{"formula": "cubic Sc2CuHg", "sg": "Fm-3m, #225", "xc": "r2SCAN", "shear modulus [GPa]": 36, "Young's modulus [GPa]": 96}
{"formula": "monoclinic K4As2O7", "sg": "C2/m, #12", "xc": "PBE", "formation energy [eV per atom]": -1.63}
{"formula": "rhombohedral CsPrBi2", "sg": "R-3m, #166", "xc": "PBE", "formation energy [eV per atom]": -0.41}
{"formula": "triclinic Li5Cr8Mo3O19", "sg": "P1, #1", "xc": "r²SCAN+U", "remark": "the magnetic order is undecided", "magnetisation [T]": 0.30, "lead of parallel spins over the best other order [meV per magnetic atom]": -121}
{"formula": "orthorhombic NaB3O5", "sg": "Fdd2, #43", "xc": "PBE", "volume [Å³ per atom]": 14.0, "measured": "NaB3O5 (P21/c): volume = 11.12 Å³/atom (diffraction)"}
{"formula": "MgMnCl4", "sg": "Fdd2", "xc": "r²SCAN+U+rVV10", "largest atomic moment [μB]": 4.48, "magnetisation [T]": 0.00, "lead of parallel spins over the best other order [meV per magnetic atom]": -17}
{"formula": "MnS2", "sg": "R-3m", "xc": "r²SCAN+rVV10", "exfoliation energy [meV/Å²]": 19.4}
{"formula": "LuNiO3", "sg": "Pnma", "xc": "r2SCAN", "calculated least direct gap [eV]": 0.40}
{"formula": "LiSbO3", "sg": "Fddd", "xc": "HSE06", "formation energy [eV per atom]": -1.66}
{"formula": "orthorhombic ZnMnO2", "sg": "Pna2_1, #33", "xc": "r²SCAN+U", "largest atomic moment [μB]": 4.03, "magnetisation [T]": 0.00, "lead of parallel spins over the best other order [meV per magnetic atom]": -78}
{"formula": "orthorhombic Pt5B4", "sg": "Cmcm, #63", "xc": "PBE", "shear modulus [GPa]": 65, "Young's modulus [GPa]": 174}
{"formula": "AgHgSI", "sg": "P2/m", "xc": "r²SCAN+rVV10", "formation energy [eV per atom]": -0.26}
{"formula": "tetragonal CuBS2", "sg": "I-42d, #122", "xc": "r2SCAN", "density [g/cm³]": 4.09, "energy above competing phases [meV/atom]": -16, "cohesive energy [eV/atom]": 4.44}
{"formula": "monoclinic BeSiO3", "sg": "Cc, #9", "xc": "a learned potential, on a structure that the potential relaxed and DFT didn't", "volume by a learned potential, on a structure that it relaxed and DFT didn't [Å³ per atom]": 11.70, "formation energy by a learned potential, on a structure that it relaxed and DFT didn't [eV per atom]": -3.064, "energy above rivals by a learned potential, on a structure that it relaxed and DFT didn't [meV per atom]": 120}
{"formula": "monoclinic Mg3(BO3)I3", "sg": "P2_1, #4", "xc": "PBE", "formation energy [eV per atom]": -1.91}
{"formula": "RbCoGe2O6", "sg": "P-31m", "xc": "r²SCAN+rVV10", "volume [Å³ per atom]": 11.8}